Computed values

According to r²SCAN, monoclinic lutetium mercury fluoride Lu2HgF8 (No. 8) has a volume of 12.4 Å³/atom.

According to r²SCAN, cubic Nb6Ni8Be15 intermetallic (No. 225) has a volume of 10.4 Å³/atom.

At the r2SCAN+U level, triclinic gold vanadium fluoride Au2V2F15 (No. 2) shows a volume of 15.7 Å³/atom.

According to r²SCAN, rhombohedral radium nickel iron oxide Ra2NiFeO6 (No. 166) has a volume of 13.3 Å³/atom.

At the r2SCANh level, orthorhombic strontium lutetium aluminum oxide SrLu2Al2O7 (No. 63) shows a volume of 10.8 Å³/atom.

According to r²SCAN, CoH (P63/mmc) has a volume of 6.2 Å³/atom.

At the GGA-PBE level, tetragonal Rh3Be5 intermetallic (No. 139) shows a volume of 10.2 Å³/atom.

According to r²SCAN, Y2BeC2 (I4/mmm) has a volume of 15.4 Å³/atom.

According to r²SCAN, tetragonal lanthanum scandium phosphide La2ScP2 (No. 129) has a volume of 25.9 Å³/atom.

When CrO2 (P42/mnm) is measured, the volume is 9.50 Å³/atom (diffraction). According to r²SCAN, rhombohedral chromium oxide CrO2 (No. 166) has a volume of 10.9 Å³/atom.

According to r²SCAN, Sr2CaAs2 (Cmc21) has a volume of 32.1 Å³/atom.

At the r2SCAN+U level, BeV2O6 (I4/mmm) shows a volume of 22.7 Å³/atom.